r²SCAN predicts that the CoNiCu₆(11-20) surface (R3m) (6.2 Å film) has a work function of 4.41 eV.
HSE gives the La₂AgCu(010) surface (Pmn2₁) (7.5 Å film) a calculated band gap of 0.00 eV.
MS1 predicts that Pd3Al (Pm-3m) has a volume of 14.3 Å³ per atom.
LDA predicts that a sheet of ScPoBr (Pmmn) (1 layer) has an electron affinity of 4.79 eV.
r2SCAN+D3(BJ)-ATM predicts that CaLaYAg (P4mm) has an energy of formation of -0.12 eV per atom.
SCAN+rVV10 gives an iron atom occupying a sulfur lattice site (FeS) (site 1 of 3) in ZrS₃ (P2₁/m) (4.17% Fe) a calculated widest gap near the Fermi level of 0.738 eV and a calculated gap between filled and empty levels of 0.738 eV. When undoped ZrS3 (P21/m) is measured, the band gap is 2.0 eV (roughly, at an unstated temperature).
LDA predicts that the TaAu₅(100) surface (C2/m) (11.9 Å film) has a calculated band gap of 0.00 eV.
GGA-PBEsol gives NbW₂Ta (Immm) a calculated band gap of 0.00 eV.
TM predicts that VNiGa (I4mm) has a density of states within about 0.2 eV of the Fermi level of 0.699 states/eV per atom and a mean Fermi velocity of 2.745 10⁵ m/s.
BEEF-vdW gives a neutral zirconium vacancy defect (VZr) (14-fold site) in Zr₆FeBi₂ (P31m) (27-atom cell) a density of states within about 0.4 eV of the Fermi level of 0.963 states/eV per atom.
GGA-PBEsol predicts that a (001) thin film of Rb₂HgGeSe₄ (about 14 Å thick (on the ordered crystal's own axes), with Te for the outermost Se) (remark: doubtful: the cells may differ in a second way, such as a distortion that only some of them made, so their differences needn't come from the stated change) has an electron affinity of 3.73 eV.
r2SCAN+SOC gives the PdTe₅(100) surface (P2/m) (20.3 Å film) a density of states within about 0.2 eV of the Fermi level of 0.457 states/eV per atom.
WC gives a neutral chlorine vacancy defect (Va_Cl) in CsCrVCl₆ (P312) (27-atom cell) (remark: doubtful) a calculated widest gap near the Fermi level of 0.331 eV.
GGA-PBEsol gives the (001) surface of Zr2BN (Cmcm) (8.0 Å film) a surface energy of 2.84 J/m².
HSE predicts that a neutral zinc vacancy defect (VZn) (11-fold site) in SrAu₄Zn₆ (P-6m2) (33-atom cell, from the pure elements) (remark: doubtful: it includes the strain energy of another functional's geometry) has a defect formation energy of 0.85 eV.
HSE predicts that a neutral aluminum vacancy defect (VAl) (site 1 of 2) in Ti₂TaRu₆Al₃ (P-3m1) (36-atom cell) has a density of states within about 0.4 eV of the Fermi level of 0.488 states/eV per atom.